First-principles data

Mn2Ni (I4/mmm) by MEAM (force field) (remark: not the ground state) → modulus of rigidity (Hill average) 51.24 GPa, Hill-averaged Young's modulus 137.9 GPa, elastic modulus C11 235.7 GPa, elastic modulus C12 82.26 GPa, elastic modulus C13 125.5 GPa, elastic modulus C33 197.3 GPa
TiNbAl4 (Amm2) by MACE-MPA-0 (machine-learned potential) → modulus of rigidity (Hill average) 78.66 GPa, Hill-averaged Young's modulus 198.7 GPa, νH 0.263, polycrystalline longitudinal elastic wave velocity vl 7.522 km s⁻¹, polycrystalline transverse sound velocity 4.266 km s⁻¹, elastic-constant Debye temperature TD 561.3 K
fluorite-type PtSn2 (Fm-3m) by PET-MAD-S 1.6 (machine-learned potential) → modulus of rigidity (Hill average) 22.62 GPa, Hill-averaged Young's modulus 61.87 GPa, elastic modulus C11 122.4 GPa, elastic modulus C12 55.48 GPa, elastic modulus C44 17.33 GPa, νH 0.367
CdSnO3 (C2/m, No. 12) by MACE-MPA-0+D3(BJ) (machine-learned potential) → modulus of rigidity (Hill average) 22.94 GPa, Hill-averaged Young's modulus 63.50 GPa, νH 0.384, polycrystalline longitudinal elastic wave velocity vl 4.295 km s⁻¹, polycrystalline transverse sound velocity 1.865 km s⁻¹, elastic-constant Debye temperature TD 259.9 K [lab value: CdSnO3 (perovskite structure, Pnma): longitudinal speed of sound = 6.33 km/s (polycrystal), transverse speed of sound = 3.38 km/s (polycrystal)]
CdBeZn2Se2Te2 (Cmm2) by SevenNet-0+D3(BJ) (machine-learned potential) → modulus of rigidity (Hill average) 15.89 GPa, Hill-averaged Young's modulus 43.54 GPa, νH 0.370, polycrystalline longitudinal elastic wave velocity vl 3.732 km s⁻¹, polycrystalline transverse sound velocity 1.697 km s⁻¹, elastic-constant Debye temperature TD 194.7 K
Ga2S3 (P-3m1, No. 164) by LDA (remark: doubtful) → modulus of rigidity (Hill average) 22.47 GPa, Hill-averaged Young's modulus 58.64 GPa, elastic modulus C11 159.4 GPa, elastic modulus C12 57.49 GPa, elastic modulus C13 15.20 GPa, elastic modulus C33 48.70 GPa
Sc2InAlO6 (R3, No. 146) by MACE-MPA-0 (machine-learned potential) → modulus of rigidity (Hill average) 83.51 GPa, Hill-averaged Young's modulus 215.8 GPa, elastic modulus C11 310.4 GPa, elastic modulus C12 144.1 GPa, elastic modulus C13 102.5 GPa, elastic modulus C33 256.6 GPa
MgAu2P (Cmcm, No. 63) by MACE-MPA-0 (machine-learned potential) (remark: doubtful: it relaxed to a cell whose proportions differ from the given one's by over 8%) → modulus of rigidity (Hill average) 18.16 GPa, Hill-averaged Young's modulus 49.09 GPa, Γ-point frequency of the computational cell's topmost phonon branch 233.7 cm⁻¹, νH 0.352, polycrystalline longitudinal elastic wave velocity vl 2.851 km s⁻¹, polycrystalline transverse sound velocity 1.364 km s⁻¹
AlN (F-43m, No. 216) by optB86b-vdW → modulus of rigidity (Hill average) 121.6 GPa, Hill-averaged Young's modulus 303.0 GPa, elastic modulus C11 287.1 GPa, elastic modulus C12 154.4 GPa, elastic modulus C44 182.3 GPa [lab value: AlN (P63mc): shear modulus = 135 GPa (isotropic average of measured elastic constants), Young's modulus = 340 GPa (ceramic, 98% AlN)]
FeSi-type OsSi by GGA-PBE → modulus of rigidity (Hill average) 94.76 GPa, Hill-averaged Young's modulus 249.0 GPa, elastic modulus C11 284.5 GPa, elastic modulus C12 192.2 GPa, elastic modulus C44 152.7 GPa
ordered In0.4Ga0.6N (R3m, No. 160) by SevenNet-l3i5 (machine-learned potential) → modulus of rigidity (Hill average) 66.61 GPa, Hill-averaged Young's modulus 174.0 GPa, elastic modulus C11 257.4 GPa, elastic modulus C12 101.3 GPa, elastic modulus C13 82.21 GPa, elastic modulus C33 299.3 GPa
InAl2P2As (Imm2, No. 44) by GFN1-xTB (tight binding) → modulus of rigidity (Hill average) 25.75 GPa, Hill-averaged Young's modulus 68.55 GPa
Na2TaNbO6 (P4/m, No. 83) by GGA-PBE → modulus of rigidity (Hill average) 107.1 GPa, Hill-averaged Young's modulus 254.5 GPa, elastic modulus C11 223.1 GPa, elastic modulus C12 69.38 GPa, elastic modulus C13 61.55 GPa
ordered Ga0.75Al0.25N (Pm, No. 6) by GFN1-xTB (tight binding) → modulus of rigidity (Hill average) 51.69 GPa, Hill-averaged Young's modulus 131.8 GPa, νH 0.275, empirical-model Hv 7.806 GPa, polycrystalline longitudinal elastic wave velocity vl 5.926 km s⁻¹, polycrystalline transverse sound velocity 3.303 km s⁻¹
KGeI2Br (P4/mmm, No. 123) by SevenNet-0 (machine-learned potential) → modulus of rigidity (Hill average) 9.71 GPa, Hill-averaged Young's modulus 24.81 GPa, elastic modulus C11 42.12 GPa, elastic modulus C12 5.91 GPa, elastic modulus C13 8.28 GPa, elastic modulus C33 37.55 GPa
wurtzite CdTe by r²SCAN → modulus of rigidity (Hill average) 13.67 GPa, Hill-averaged Young's modulus 36.82 GPa, elastic modulus C11 59.28 GPa, elastic modulus C12 33.13 GPa, elastic modulus C13 26.70 GPa [lab value: CdTe (F-43m): shear modulus = 14 GPa (polycrystal, 298 K); CdTe (zincblende, F-43m): Young's modulus = 37 GPa]